Q: What does DFT (LDA) give for ordered Sn0.5Ge0.5SSe (#6)?
A: The volume is 22.0 Å^3/atom.

Q: What does DFT-PBE give for Co2NiRuSi8 (#25)?
A: The volume is 13.5 Å^3/atom.

Task: estimate the DFT-PBEsol result for PbCdSSe (#160).
Answer: volume 23.8 Å^3/atom

Task: estimate the DFT-PBE result for Cs2Li2Br3Cl (P4mm).
Answer: volume 33.5 Å^3/atom

Q: What does DFT-PBE give for ordered Zn0.25Cd0.75O (#221)?
A: The volume is 12.9 Å^3/atom.

As measured, Mn3Si (Fm-3m) has a volume of 11.71 Å³/atom (diffraction).
Q: What does DFT-PBEsol give for D03 trimanganese silicide (remark: doubtful)?
A: The volume is 10.8 Å^3/atom.

Experiment gives TiSe (P63/mmc) a volume of 17.06 Å³/atom (diffraction).
Q: What does DFT-PBEsol give for titanium monoselenide (TiSe) (#194)?
A: The volume is 16.5 Å^3/atom.

When CuBiS2 (Pnma) is measured, the volume is 21.85 Å³/atom (diffraction).
Task: estimate the DFT-PBEsol result for CuBiS2 (Pnma).
Answer: volume 21.2 Å^3/atom

Task: estimate the DFT-PBEsol result for GaB3P4 (P-43m).
Answer: volume 13.5 Å^3/atom

As measured, SiO2 (P43212) has a volume of 13.22 Å³/atom (293 K, diffraction).
Q: What does DFT-PBEsol give for keatite (SiO2) (P43212)?
A: The volume is 14.3 Å^3/atom.

Q: What does SevenNet-l3i5 (machine-learned potential) give for Y2Zr2O7 (Fd-3m)?
A: The volume is 13.6 Å^3/atom.

Measurements on Sr2In2O5 (Ima2) find a volume of 15.46 Å³/atom (diffraction).
Task: estimate the SevenNet-0 (machine-learned potential) result for brownmillerite-type Sr2In2O5.
Answer: volume 16.2 Å^3/atom

Q: What does PET-OMat-S (machine-learned potential) give for GaAl5PSb3As2 (#6)?
A: The volume is 26.2 Å^3/atom.

In the lab, InS (Pnnm) shows a volume of 23.29 Å³/atom (diffraction).
Q: What does PBE+D3(BJ) give for InS (P63/mmc)?
A: The volume is 26.4 Å^3/atom.

Task: estimate the GFN1-xTB (tight binding) result for ordered CuI0.25Cl0.75 (#215).
Answer: volume 22.9 Å^3/atom

Task: estimate the DFT-PBEsol result for Sn3PbSe4 (#221).
Answer: volume 26.9 Å^3/atom

Q: What does SevenNet-l3i5 (machine-learned potential) give for L12 Pd3Au?
A: The volume is 16.1 Å^3/atom.

In the lab, Ba2GeSe2Te2 (P21/m) shows a volume of 33.13 Å³/atom (diffraction).
Task: estimate the DFT-r2SCAN result for Ba2GeSe2Te2 (#11).
Answer: volume 34.7 Å^3/atom

Q: What does DFT-PBEsol give for vacancy-ordered double perovskite cesium hafnium chloride?
A: The volume is 30.4 Å^3/atom.

Q: What does PET-MAD-S 1.6 (machine-learned potential) give for ZrNb3B8 (#191)?
A: The volume is 9.5 Å^3/atom.

Q: What does DFT-PBEsol give for RuNbO4 (#65)?
A: The volume is 11.0 Å^3/atom.

Experimentally, SnSe2 (P-3m1) has a volume of 25.74 Å³/atom (diffraction).
Task: estimate the r2SCAN+rVV10 result for 1T-tin diselenide.
Answer: volume 26.3 Å^3/atom

Task: estimate the PET-MAD-S 1.6+D3(BJ) (machine-learned potential) result for WSSe (#12).
Answer: volume 19.4 Å^3/atom

Q: What does DFT-PBE give for CuZnS4 (P21/c)?
A: The volume is 17.2 Å^3/atom.